{"compound": "SrGaSbO5", "space_group": "P-1", "system": "no spin", "method": "DFT-r2SCAN", "compression modulus [GPa]": 103}
{"compound": "NaScP2S6", "space_group": "P-31c", "method": "a calculation of effective masses (r2SCAN on HSE06's structure, without spin-orbit coupling)", "energy separation between the highest and second-highest valence bands at the VBM k-point [eV]": 0.00}
{"compound": "Ca7Hf12HgO32", "space_group": "Cm, no. 8", "method": "DFT-r2SCAN", "heat of formation [eV per atom]": -3.50}
{"compound": "YNi3ZnAl", "space_group": "P-62m", "method": "DFT-r2SCAN", "modulus of elasticity in shear [GPa]": 66, "elastic modulus (E) [GPa]": 169}
{"compound": "C40 molybdenum disilicide", "method": "DD-RSH-CAM with spin-orbit coupling", "calculated Eg^dir − Eg (DD-RSH-CAM) [eV]": 0.52}
{"compound": "Fe3Ni4Ga", "space_group": "I4/mmm", "system": "neutral Ni vacancy, Ni-rich", "method": "DFT-r2SCAN", "defect formation energy [eV]": 1.65}
{"compound": "Mn16NO31", "space_group": "Fmm2, no. 42", "method": "r2SCAN+U", "mean atomic volume [A^3/atom]": 9.3}
{"compound": "CGa3N3Si", "space_group": "Pm, no. 6", "system": "Cu_{Ga} center", "method": "r2SCAN, against HSE06's band edges", "acceptor ionisation energy (EA − EV) [eV]": 1.29, "ionisation energy of the defect's deepest level with respect to the closer band edge [eV]": 1.29}
{"compound": "Al5Co2", "space_group": "P63/mmc, no. 194", "method": "DFT-r2SCAN", "average vacancy-set energy [eV]": 1.22}
{"compound": "Hf4N6Y", "space_group": "Cmcm, no. 63", "system": "(130) surface plane", "method": "PET-MAD, on structures that it relaxed and DFT didn't", "remark": "on (130), O next to Y, H to N and Y", "H2O dissociation barrier from the adsorbed state, with energies and relaxed structures from a machine-learned interatomic potential [eV]": 0.00, "transition-state energy for H2O dissociation (MLIP energies and geometries) [eV]": -1.08}
{"compound": "AgAl5O8", "space_group": "F-43m, no. 216", "method": "r2SCAN+rVV10", "mean atomic volume [A^3/atom]": 9.8}
{"compound": "AlCo4Fe3", "space_group": "P4/mmm, no. 123", "method": "DFT-r2SCAN", "modulus of elasticity in shear [GPa]": 122, "elastic modulus (E) [GPa]": 304}
{"compound": "K2TeSe2", "space_group": "Cmc21", "method": "DFT-HSE06", "calculated smallest direct gap [eV]": 1.47}
{"compound": "AlC4Ti3", "space_group": "Pm-3m, no. 221", "system": "Fe_{i} center", "method": "DFT-r2SCAN", "remark": "with the framework broken", "binding energy Eb of one inserted Fe atom [eV]": -1.95}
{"compound": "BiSnO2Br", "space_group": "I4mm", "method": "r2SCAN+rVV10", "heat of formation [eV per atom]": -1.34}
{"compound": "Ag8Pt", "space_group": "I4/mmm, no. 139", "method": "DFT-r2SCAN", "modulus of elasticity in shear [GPa]": 36, "elastic modulus (E) [GPa]": 97}
{"compound": "FeIrSc", "space_group": "Imma, no. 74", "method": "DFT-r2SCAN", "total magnetic moment per atom [μ_B/atom]": 0.85}
{"compound": "LiPd6Zr", "space_group": "P4/mmm, no. 123", "method": "DFT-r2SCAN", "mass density [g cm⁻³]": 10.01, "formation energy with respect to competing phases [meV/atom]": 7, "cohesive energy [eV per atom]": 4.55, "total density of states (TDOS) at EF [per eV per atom]": 0.75}
{"compound": "Ag2BeSe4Sn", "space_group": "I-42m, no. 121", "system": "(112) surface plane", "method": "r2SCAN+rVV10", "remark": "may be polar", "specific surface energy [J/m2]": 0.50}
{"compound": "Ni3Rh3Ti2", "space_group": "Pmmm, no. 47", "system": "(112) surface plane", "method": "DFT-r2SCAN", "remark": "on (112), O next to Ti, H to Rh and Ti", "dissociation barrier of adsorbed H2O (r2SCAN) [eV]": 0.34, "TS energy for H2O bond scission calculated with the r2SCAN meta-GGA [eV]": -0.497}
{"compound": "3R-niobium disulfide", "system": "(0001) surface plane", "method": "r2SCAN+rVV10", "specific surface energy [J/m2]": 0.19}
{"compound": "L10 IrV", "system": "non-spin-polarized", "method": "DFT-r2SCAN", "heat of formation [eV per atom]": -0.56}
{"compound": "Ta3Si", "space_group": "P42/n", "method": "DFT-r2SCAN", "mean atomic volume [A^3/atom]": 16.8}
{"compound": "Ba8FeNb7O28", "space_group": "Cm, no. 8", "method": "DFT-r2SCAN", "mean atomic volume [A^3/atom]": 20.1}
{"compound": "As2CaCuO7", "space_group": "P21/c, no. 14", "method": "DFT-PBEsol", "compression modulus [GPa]": 76}
{"compound": "Hf7MoO16", "space_group": "P1, no. 1", "method": "r2SCAN0", "mean atomic volume [A^3/atom]": 11.3}
{"compound": "BiCaLaO6Sr", "space_group": "Pc, no. 7", "method": "G0W0 from r2SCAN", "offset of the lowest direct bandgap above the fundamental bandgap in one-shot GW before excitonic corrections [eV]": 0.23}
{"compound": "Ba4As3", "space_group": "I-43d", "method": "DFT-r2SCAN", "maximum local magnetic moment [μ_B]": 0.09, "magnetisation μ0M [T]": 0.02, "Fermi-level spin polarization magnitude [%]": 23}
{"compound": "monoclinic zinc metasilicate pyroxene", "method": "DFT-r2SCAN", "mean atomic volume [A^3/atom]": 11.1, "experiment": "volume 11.05 Å³/atom (diffraction)"}
{"compound": "Co2GeSc", "space_group": "Fm-3m, no. 225", "system": "(111) surface plane", "method": "DFT-r2SCAN", "specific surface energy [J/m2]": 1.91}
{"compound": "W2N", "space_group": "P63/mmc", "method": "DFT-PBEsol", "modulus of elasticity in shear [GPa]": 140, "elastic modulus (E) [GPa]": 374, "experiment": "W2N (fcc, Fm-3m): Young's modulus 295 GPa (film, 298 K, nanoindentation)"}
{"compound": "Bi5La8Sn", "space_group": "I-4, no. 82", "method": "DFT-r2SCAN", "mass density [g cm⁻³]": 7.77, "formation energy with respect to competing phases [meV/atom]": 17, "cohesive energy [eV per atom]": 4.39, "total density of states (TDOS) at EF [per eV per atom]": 0.61}